* B1 ZrC: GGA-PBEsol elastic stiffness constant C44 154.2 GPa, ν_VRH 0.211, longitudinal sound speed in the polycrystalline material 8.297 km s⁻¹, isotropic aggregate V_S 5.024 km s⁻¹, θ_D^el 707.8 K; vs measured: C44 159.3 GPa (rock salt, single crystal), Poisson's ratio 0.2 (single crystal, 298 K), longitudinal speed of sound 8.24 km/s (298 K), Debye temperature 617 K (NaCl type, 298 K, diffraction, X-ray Debye-Waller factors)
* monoclinic In4AlGa3P6As2 (#6), -1.6% biaxial strain parallel to (001): SevenNet-l3i5 (machine-learned potential) average volume per atom 23.8 Å^3/atom
* Sn2Si6C5Ge3 (P3m1): vdW-DF-cx near-Fermi-level density of states (DOS, window half-width ≈ 0.4 eV) 0.164 states/eV per atom
* rhombohedral ZnZrH6 (#166), under 20 GPa pressure: GGA-PBEsol average volume per atom 5.8 Å^3/atom
* CuAu-type LiBi, under 2 GPa pressure: r²SCAN (remark: doubtful; without LO-TO splitting) highest Γ-point phonon frequency 274 1/cm
* HgCdSe2 (P3m1): PET-OMAD-S+D3(BJ) (machine-learned potential) average volume per atom 27.6 Å^3/atom
* metacinnabar (HgS), at the lattice parameters of CdS: PET-OMat-S+D3(BJ) (machine-learned potential) longitudinal sound speed in the polycrystalline material 3.241 km s⁻¹, isotropic aggregate V_S 1.404 km s⁻¹, θ_D^el 161.1 K; vs measured: unstrained HgS (cinnabar, P3121): longitudinal speed of sound 2.4 km/s, transverse speed of sound 1.27 km/s; unstrained HgS (phase not stated): Debye temperature 152 K (calorimetric, extrapolated to 0 K)
* tetragonal CoPdNi2 (#119): GGA-PBEsol calculated density 10.19 g/cc, average nearest-neighbor distance ⟨d_NN⟩ 2.528 Å, a-axis length 3.575 Å, length of lattice vector c 7.212 Å, mean bond length between the Co site and its 12 nearest neighbours 2.535 Å
* trigonal CV2 (#164): GGA-PBEsol near-Fermi-level density of states (DOS, window half-width ≈ 0.2 eV) 0.530 states/eV per atom, average band velocity magnitude at E_F 2.166 10⁵ m/s
* hcp Ru (#194), under 6 GPa pressure: vdW-DF-cx theoretical band gap 0.00 eV; vs measured: Ru (P63/mmc) at ambient pressure: band gap 0 eV (a metal, no gap)
* GeSe, isolated sheet: WC theoretical band gap 1.09 eV
* tetragonal In2GaAlN4 (#115): SevenNet-l3i5 (machine-learned potential) (remark: without LO-TO splitting) highest Γ-point phonon frequency 663 1/cm
* tetragonal RbNaLi2Cl6 (#123), under 4.5 GPa pressure: PET-OMat-S (machine-learned potential) average volume per atom 20.6 Å^3/atom
* trigonal MgZn5Se3Te3 (#156), +2.25% shear, axes [11-20] and [0001]: GGA-PBEsol hole effective mass (harmonic mean over directions) 0.241 m_e, total energy per atom referenced to zero strain 0.698 meV atom⁻¹, shear stress 0.381 GPa
* orthorhombic SiS2, -2.25% [010] uniaxial strain: PBE+D3(BJ) hole effective mass (harmonic mean over directions) 1.492 m_e, total energy per atom referenced to zero strain 0.237 meV atom⁻¹, uniaxial stress (tension positive) -0.125 GPa
* tetragonal Sr2MoCrO6 (#123): LDA (remark: not the ground state) E_form -2.85 eV per atom
* hexagonal Pt2Si (#189), -3% [1-100] uniaxial strain: GGA-PBEsol near-Fermi-level density of states (DOS, window half-width ≈ 0.2 eV) 0.194 states/eV per atom, total energy per atom referenced to zero strain 2.510 meV atom⁻¹, uniaxial stress (tension positive) -1.580 GPa
* trigonal Zr2S3Te (#156): PBE+D3(BJ) average volume per atom 23.7 Å^3/atom
* monoclinic HfTi2O6 (#5): B3LYP theoretical band gap 5.72 eV
* Al2PAs (R3m), +0.75% uniaxial strain along [11-20]: SevenNet-l3i5+D3(BJ) (machine-learned potential) frequency of the lowest Γ-point optical mode (negative values denote imaginary frequencies) 85.87 1/cm
* monoclinic MgCdCu2O4 (#6), Pm ordering, 62% unlike pairs: WC highest spin moment of any atom 0.001 μ_B
* rutile WO2 (P42/mnm): GGA-PBE average volume per atom 11.2 Å^3/atom; vs measured: WO2 (P21/c): volume 11.09 Å³/atom (diffraction)
* orthorhombic Pb4Zr2Sb2O13 (#44): GGA-PBE (remark: doubtful) hole effective mass (harmonic mean over directions) 0.949 m_e
* GdPd3 (Pm-3m), +0.8% biaxial strain in the (110) plane: r²SCAN net magnetization 1.81 Bohr magnetons per atom; vs measured: unstrained GdPd3 (cubic AuCu3 type, Pm-3m): saturation moment per atom 1.75 μB (1.8 K, isothermal magnetisation)
* monoclinic ScGa4AlN6 (#8): GGA-PBE CBM effective mass 0.26 m_e
* tetragonal Fe2Co3Ni2 (#107), +3.6% strain along the [110] axis, no transverse cell relaxation: PET-OMat-S (machine-learned potential) total energy per atom referenced to zero strain 9.350 meV atom⁻¹, uniaxial stress (tension positive) 7.403 GPa
* ZrPtSe2Te2, sheet: MACE-MPA-0 (machine-learned potential) E_form -0.68 eV per atom
* trigonal AgNiSn2 (#164): GGA-PBEsol near-Fermi-level density of states (DOS, window half-width ≈ 0.2 eV) 0.449 states/eV per atom, average band velocity magnitude at E_F 7.475 10⁵ m/s
* hexagonal BiTaTe4 (#187): GGA-PBEsol near-Fermi-level density of states (DOS, window half-width ≈ 0.2 eV) 0.856 states/eV per atom
* tetragonal Mg3Zn2O5 (#139): LDA hole effective mass (harmonic mean over directions) 0.806 m_e
* orthorhombic RuCo3NiSi10 (#44), +1% biaxial strain parallel to (001): GGA-PBEsol average volume per atom 13.1 Å^3/atom
* trigonal InGa5As3Bi3 (#156): PET-OMat-S+D3(BJ) (machine-learned potential) bulk modulus B_0 49 GPa